| Compound | Space group | Theory | Result | measured |
|---|---|---|---|---|
| MnRuP<sub>2</sub> | Pmc2<sub>1</sub>, No. 26 | MACE-MPA-0 (machine-learned potential) | Voigt–Reuss–Hill shear modulus 121.4 GPa; aggregate Young's modulus Y (VRH) 304.5 GPa; Poisson's ratio (Voigt–Reuss–Hill average) 0.254; v<sub>L</sub> (polycrystal) 7.094 km s⁻¹; transverse elastic wave velocity in the polycrystal 4.074 km s⁻¹; θ<sub>D</sub> from the mean sound velocity 582.5 K | - |
| ordered Bi<sub>2</sub>Zn<sub>0.5</sub>Cd<sub>0.5</sub>S<sub>4</sub> | I-4, No. 82 | PET-OMAD-S (machine-learned potential) | Voigt–Reuss–Hill shear modulus 19.57 GPa; aggregate Young's modulus Y (VRH) 52.07 GPa; largest normal-mode wavenumber at the simulation cell's Brillouin-zone center 302.1 cm-1; ΔE<sub>mix</sub> vs. I-42d Bi<sub>2</sub>CdS<sub>4</sub> and I-42d Bi<sub>2</sub>ZnS<sub>4</sub> 3.599 meV/atom; Poisson's ratio (Voigt–Reuss–Hill average) 0.330; v<sub>L</sub> (polycrystal) 3.621 km s⁻¹ | - |
| yttrium tantalate (YTaO<sub>4</sub>) | P2<sub>1</sub>, No. 4 | SevenNet-0 (machine-learned potential) | Voigt–Reuss–Hill shear modulus 73.31 GPa; aggregate Young's modulus Y (VRH) 190.5 GPa; largest normal-mode wavenumber at the simulation cell's Brillouin-zone center 763.8 cm-1 | YTaO4 (P2/c): Young's modulus 182 GPa (film, nanoindentation) |
| ordered PbTe<sub>0.125</sub>S<sub>0.125</sub>Se<sub>0.75</sub> | P2/m, No. 10 | GFN1-xTB (tight binding) | Voigt–Reuss–Hill shear modulus 47.71 GPa; aggregate Young's modulus Y (VRH) 123.1 GPa; largest normal-mode wavenumber at the simulation cell's Brillouin-zone center 250.8 cm-1; ΔE<sub>mix</sub> vs. R-3m Pb<sub>4</sub>SSe<sub>3</sub> and R-3m Pb<sub>4</sub>TeSe<sub>3</sub> 9.127 meV/atom; Poisson's ratio (Voigt–Reuss–Hill average) 0.290; v<sub>L</sub> (polycrystal) 4.210 km s⁻¹ | - |